First-principles data

r²SCAN predicts that ordered SrYCuSe0.5S0.5Te2 in Amm2 has a threshold energy for strong absorption (10 per micrometer) of 2.529 eV, a 589 nm reflectivity of 29.04 %, a refractive index at a wavelength of 589 nm of 3.312, an imaginary refractive index (589 nm) of 0.277, a refractive index at a wavelength of 193 nm of 2.065 and an imaginary refractive index (193 nm) of 2.026. HSE predicts that Yb2O2S in P-3m1 has a threshold energy for strong absorption (10 per micrometer) of 5.785 eV, a 589 nm reflectivity of 13.39 %, a refractive index at a wavelength of 589 nm of 2.154, an imaginary refractive index (589 nm) of 0.000, a refractive index at a wavelength of 193 nm of 2.816 and an imaginary refractive index (193 nm) of 0.728. GGA-PBEsol gives Au2SiO3 in Cc a threshold energy for strong absorption (10 per micrometer) of 2.688 eV, a 589 nm reflectivity of 21.98 %, a refractive index at a wavelength of 589 nm of 2.755, an imaginary refractive index (589 nm) of 0.155, a refractive index at a wavelength of 193 nm of 1.910 and an imaginary refractive index (193 nm) of 1.084. SCAN0 gives Sn in P43212 (remark: doubtful) a threshold energy for strong absorption (10 per micrometer) of 1.343 eV, a 589 nm reflectivity of 59.69 %, a refractive index at a wavelength of 589 nm of 6.435, an imaginary refractive index (589 nm) of 2.928, a refractive index at a wavelength of 193 nm of 0.765 and an imaginary refractive index (193 nm) of 2.512. As measured, Sn (I41/amd) has a refractive index of 1.48 (at 589 nm, reflected light polarization). r²SCAN predicts that Cu2CdGeS2Te2 in P1 has a threshold energy for strong absorption (10 per micrometer) of 1.438 eV, a 589 nm reflectivity of 28.18 %, a refractive index at a wavelength of 589 nm of 2.970, an imaginary refractive index (589 nm) of 0.884, a refractive index at a wavelength of 193 nm of 1.906 and an imaginary refractive index (193 nm) of 1.927. LDA gives SiC in P3m1 a threshold energy for strong absorption (10 per micrometer) of 4.546 eV, a 589 nm reflectivity of 22.44 %, a refractive index at a wavelength of 589 nm of 2.800, an imaginary refractive index (589 nm) of 0.000, a refractive index at a wavelength of 193 nm of 3.988 and an imaginary refractive index (193 nm) of 1.890. As measured, SiC (P63mc) has a refractive index of 2.68 (single crystal, single value for birefringent crystal). B1WC predicts that ordered ZnS0.75Te0.125Se0.125 in Pm has a threshold energy for strong absorption (10 per micrometer) of 3.912 eV, a 589 nm reflectivity of 20.14 %, a refractive index at a wavelength of 589 nm of 2.628, an imaginary refractive index (589 nm) of 0.025, a refractive index at a wavelength of 193 nm of 3.425 and an imaginary refractive index (193 nm) of 1.793. MS0 predicts that ordered Sr0.75Ca0.25ZrO3 in Pm has a threshold energy for strong absorption (10 per micrometer) of 4.835 eV, a 589 nm reflectivity of 12.63 %, a refractive index at a wavelength of 589 nm of 2.103, an imaginary refractive index (589 nm) of 0.000, a refractive index at a wavelength of 193 nm of 2.442 and an imaginary refractive index (193 nm) of 1.075. M06-HF gives Fe2Si8As3P5 in P1 a threshold energy for strong absorption (10 per micrometer) of 6.223 eV, a 589 nm reflectivity of 23.45 %, a refractive index at a wavelength of 589 nm of 2.878, an imaginary refractive index (589 nm) of 0.000, a refractive index at a wavelength of 193 nm of 4.512 and an imaginary refractive index (193 nm) of 0.326. r²SCAN gives Sr4SnO6 in R-3c a threshold energy for strong absorption (10 per micrometer) of 4.887 eV, a 589 nm reflectivity of 10.51 %, a refractive index at a wavelength of 589 nm of 1.959, an imaginary refractive index (589 nm) of 0.000, a refractive index at a wavelength of 193 nm of 2.090 and an imaginary refractive index (193 nm) of 0.689. SOGGA11 gives Fe substituting for Be in BeO in P42/mnm (1 in 16) a threshold energy for strong absorption (10 per micrometer) of 5.498 eV, a 589 nm reflectivity of 7.855 %, a refractive index at a wavelength of 589 nm of 1.779, an imaginary refractive index (589 nm) of 0.000, a refractive index at a wavelength of 193 nm of 1.889 and an imaginary refractive index (193 nm) of 0.189. GGA-PBEsol gives Hf3GeO8 in P2 a threshold energy for strong absorption (10 per micrometer) of 4.657 eV, a 589 nm reflectivity of 15.08 %, a refractive index at a wavelength of 589 nm of 2.269, an imaginary refractive index (589 nm) of 0.000, a refractive index at a wavelength of 193 nm of 2.817 and an imaginary refractive index (193 nm) of 1.319. r²SCAN gives ordered Zn0.375Cd0.625Se0.125Te0.875 in Pmm2 a threshold energy for strong absorption (10 per micrometer) of 2.572 eV, a 589 nm reflectivity of 26.37 % and a refractive index at a wavelength of 589 nm of 3.087. rev-vdW-DF2 predicts that VSeSH in Pm has a threshold energy for strong absorption (10 per micrometer) of 1.778 eV, a 589 nm reflectivity of 51.82 %, a refractive index at a wavelength of 589 nm of 5.569, an imaginary refractive index (589 nm) of 1.754, a refractive index at a wavelength of 193 nm of 0.941 and an imaginary refractive index (193 nm) of 1.755. EV93 gives β-MgMoO4 a threshold energy for strong absorption (10 per micrometer) of 4.120 eV, a 589 nm reflectivity of 13.18 %, a refractive index at a wavelength of 589 nm of 2.140, an imaginary refractive index (589 nm) of 0.000, a refractive index at a wavelength of 193 nm of 2.010 and an imaginary refractive index (193 nm) of 0.768. When it is measured, the refractive index is 1.82 (powder, at 589 nm, least principal value, grain immersion in white light). B1WC gives CsAsF4 in C2 a threshold energy for strong absorption (10 per micrometer) of 6.470 eV, a 589 nm reflectivity of 3.983 %, a refractive index at a wavelength of 589 nm of 1.499, an imaginary refractive index (589 nm) of 0.000, a refractive index at a wavelength of 193 nm of 1.812 and an imaginary refractive index (193 nm) of 0.127.